ErOH (F-43m): theory against experiment

### Lattice constant a
| source | value | notes |
|---|---|---|
| GGA-PBEsol | 5.183 Å | calculated |
| measured | 5.246 Å | 295 K, neutron powder diffraction |